DFT results

BaSrPb2O6 [Pmc21] | DFT-r2SCAN | ΔHf -1.92 eV/atom
Rh2UO6 [P42/mnm] | DFT-r2SCAN | ΔHf -1.99 eV/atom
Sr5P8 [C2/m] | DFT-r2SCAN | ΔHf -1.05 eV/atom
In2SbTe3 [Immm] | r2SCAN+rVV10 | ΔHf -0.26 eV/atom
ordered HgTe0.5S0.5 [Cm] | r2SCAN+rVV10 | ΔHf -0.16 eV/atom
strontium bromoiodide [Pnma] | r2SCAN+rVV10 | ΔHf -2.21 eV/atom
GaZr8Ge7O32 [I-4] | DFT-HSE06 | ΔHf -2.61 eV/atom
Rh4GaSi3 [R3] | DFT-r2SCAN | ΔHf -0.77 eV/atom
yttrium dialuminide [I41/amd] | DFT-r2SCAN | ΔHf -0.46 eV/atom; vs experiment: YAl2 (Fd-3m): formation enthalpy -160 kJ/mol (give or take 0.026, at 298 K, by high-temperature Calvet calorimetry)
BaYAuSe3 [Cmcm] | DFT-HSE06 | ΔHf -1.71 eV/atom
Rh4Si5 [P21/m] | DFT-r2SCAN | ΔHf -0.76 eV/atom
CoMnO3 [R-3] | DFT-r2SCAN | ΔHf -1.75 eV/atom